DFT results

When bulk CuSbS2 (Pnma) is measured, the smallest direct gap is 1.45 eV (powder, diffuse reflectance). When the (110) surface of CuSbS2 [C2/c] (9.8 Å film) is calculated with DFT-PBEsol, the calculated min. direct gap is 0.348 eV.
When In_Al (site 2 of 2) in Al3 C3 Hf4 Nb2 [C2/c] (1 in 6) is calculated with PET-OMAD-S (machine-learned potential), the substitutional energy is 0.09 eV.
We ran r2SCAN+SOC on the (100) surface of Ga4 Ge1 Sb2 Te1 [I-42m] (15.1 Å film) (remark: doubtful: it includes the strain energy of another functional's geometry) and found that its surface energy per unit area is 0.81 J/m^2.
We ran rSCAN on Li substituting for S in GaS [R-3m] (1 in 14) and found that its total magnetic moment per cell is 1 Bohr magnetons and its maximum site-projected spin moment is 0.081 Bohr magnetons.